HSE06@PBE run on (100) tetragonal HfO2 surface, thickness t = 14.1 Å finished: ionization potential = 6.84 eV
r²SCAN run on (11-20) PbMgSeTe surface (R3m, No. 160), thickness t = 4.3 Å finished: ionization potential = 5.43 eV
LDA run on BiSbSeTe2 (Pm, No. 6), nanosheet, thickness 1 layer (remark: doubtful) finished: ionization potential = 5.27 eV
PBE run on (110) cubic GaP surface, thickness t = 15.4 Å finished: ionization potential = 5.34 eV; vs expt.: ionisation energy = 6.01 eV ((110) face)
PBE run on (010) BaGa2As2 surface (P2_1/c, No. 14), thickness t = 15.2 Å finished: ionization potential = 4.10 eV
HSE06 run on (11-20) Al3P2As surface (P3m1, No. 156), thickness t = 7.9 Å finished: ionization potential = 6.08 eV
HSE06@PBE run on (10-10) 2H-AuAlO2 surface, thickness t = 12.7 Å finished: ionization potential = 5.38 eV
HSE06@PBE run on In2GaSe3, nanosheet finished: ionization potential = 6.35 eV
r²SCAN run on YAlO3 (R-3c), (11-20) surface, 5.3 Å film finished: ionization potential = 6.57 eV
HSE06@PBE run on Ge2CO2 (I-4m2), sheet, 1 layer finished: ionization potential = 8.48 eV
HSE06@PBE run on 2H-WTe2, nanosheet, thickness 1 layer finished: ionization potential = 4.72 eV
PBEsol+D3 run on (110) CaC2-I surface, thickness t = 10.8 Å finished: ionization potential = 4.96 eV
HSE06 run on (110) cubic AlAs surface, thickness t = 16.2 Å finished: ionization potential = 5.80 eV; vs expt.: AlAs (F-43m): ionisation energy = 6 eV
PBEsol run on cubic SrF2 (Fm-3m), (111) surface, 13.2 Å film finished: ionization potential = 7.75 eV; vs expt.: SrF2 (Fm-3m): ionisation energy = 10.96 eV (printed as work function, Fermi energy plus half the gap)
PBE run on (11-20) KScSTe surface (R3m, No. 160), thickness t = 4.1 Å finished: ionization potential = 5.03 eV
PBE+D3(BJ) run on H2ZnO2 (P-3m1, No. 164), nanosheet, 4 monolayers finished: ionization potential = 3.83 eV
LDA run on (100) SnSiO4 surface (Pmn2_1, No. 31), thickness t = 4.4 Å finished: ionization potential = 7.24 eV
LDA run on (11-20) GaAlNAs surface (P3m1, No. 156), thickness t = 7.1 Å finished: ionization potential = 5.03 eV
r²SCAN run on SnGeS2Se2, nanosheet finished: ionization potential = 6.23 eV
PBE run on Cd2ZnS2Se (P3m1), (11-20) surface, 4.1 Å film finished: ionization potential = 5.95 eV
r²SCAN+D3(BJ) run on 4H-SnS2 (P63mc), sheet, 4 layers finished: ionization potential = 6.92 eV; vs expt.: SnS2 (P-3m1): ionisation energy = 6.54 eV
PBE run on (100) HgZn4Se4Te surface (Imm2, No. 44), thickness t = 6.3 Å finished: ionization potential = 5.37 eV
WC run on (11-20) Al2PSb surface (R3m, No. 160), thickness t = 8.2 Å finished: ionization potential = 5.24 eV
revPBE run on WS2, nanosheet finished: ionization potential = 5.50 eV
PBE run on (110) Na2HgO2 surface (I4/mmm, No. 139), thickness t = 7.4 Å finished: ionization potential = 4.78 eV
PBE+D3(BJ) run on monoclinic InGaO3 (C2/m), (100) surface, 19.1 Å film finished: ionization potential = 6.71 eV
PBE run on (001) ZrTiO4 surface (P2_1, No. 4), thickness t = 15.4 Å finished: ionization potential = 4.25 eV
BLYP run on GaAlO3, (100)-oriented slab, film thickness ~12 Å, plane indexed on the ordered lattice, In replacing the outermost Al atoms finished: ionization potential = 6.48 eV
LDA run on (100) In3GaTe2Se2 surface (C2, No. 5), thickness t = 4.1 Å (remark: doubtful: the cells may differ in a second way, such as a distortion that only some of them made, so their differences needn't come from the stated change) finished: ionization potential = 5.34 eV
PBEsol run on (100) GaAlN2 surface (P-4m2, No. 115), thickness t = 11.0 Å finished: ionization potential = 5.69 eV
HSE03 run on BiBr3 (P-31m, No. 162), nanosheet, 2 monolayers finished: ionization potential = 7.63 eV
PBE+D3(BJ) run on WMoS4 (Pmma, No. 51), nanosheet, 2 monolayers finished: ionization potential = 5.34 eV